{"compound": "CO2", "space_group": "Pnma", "method": "HSE06+D3", "cell volume per atom [Å^3/atom]": 15.3, "expt.": "CO2 (Pa-3): volume = 14.82 Å³/atom (150 K, diffraction)"}
{"compound": "Mn3B", "space_group": "I-42m", "method": "DFT-r2SCAN", "cell volume per atom [Å^3/atom]": 9.1}
{"compound": "Au2Ag3NiIn2", "space_group": "Amm2, no. 38", "method": "MACE-MPA-0 (machine-learned potential)", "cell volume per atom [Å^3/atom]": 18.0}
{"compound": "Ca3GeSe4", "space_group": "P4/mmm, no. 123", "method": "DFT-r2SCAN", "cell volume per atom [Å^3/atom]": 25.4}
{"compound": "TiV2CN2", "space_group": "I4/mmm, no. 139", "method": "DFT-HSE06", "cell volume per atom [Å^3/atom]": 8.9}
{"compound": "Co4Ni3Ga", "space_group": "I4/mmm, no. 139", "system": "biaxially strained by +1% in the (001) plane", "method": "DFT-PBEsol", "cell volume per atom [Å^3/atom]": 10.8}
{"compound": "TaCr2", "space_group": "P6_3/mmc, no. 194", "method": "DFT-HSE06", "cell volume per atom [Å^3/atom]": 13.5, "expt.": "volume = 14.11 Å³/atom (diffraction)"}
{"compound": "Ir2HgGa", "space_group": "Fm-3m, no. 225", "method": "PET-OMAD-S (machine-learned potential)", "cell volume per atom [Å^3/atom]": 15.3}
{"compound": "NiAlF6", "space_group": "R-3", "method": "PET-OMat-S (machine-learned potential)", "cell volume per atom [Å^3/atom]": 11.5}
{"compound": "CaIr2Sn7", "space_group": "I4/mmm", "method": "BLYP", "cell volume per atom [Å^3/atom]": 25.9}
{"compound": "Hf2InTe4", "space_group": "P2/m, no. 10", "system": "+3% strain applied along the [010] axis", "method": "DFT-PBEsol", "cell volume per atom [Å^3/atom]": 32.2}
{"compound": "Nb2Ir2GaBi", "space_group": "I-42d, no. 122", "method": "DFT-r2SCAN", "cell volume per atom [Å^3/atom]": 19.6}
{"compound": "AuCu3-type UAl3", "method": "DFT-r2SCAN", "cell volume per atom [Å^3/atom]": 19.6, "expt.": "volume = 19.23 Å³/atom (diffraction)"}
{"compound": "WCu3", "space_group": "I4/mmm, no. 139", "method": "MACE-MPA-0 (machine-learned potential)", "cell volume per atom [Å^3/atom]": 12.9}
{"compound": "AgAl2S4", "space_group": "P-42m", "method": "AM05", "cell volume per atom [Å^3/atom]": 21.6}
{"compound": "Sr2Bi2O7", "space_group": "C2/m, no. 12", "method": "SevenNet-0 (machine-learned potential)", "cell volume per atom [Å^3/atom]": 20.3}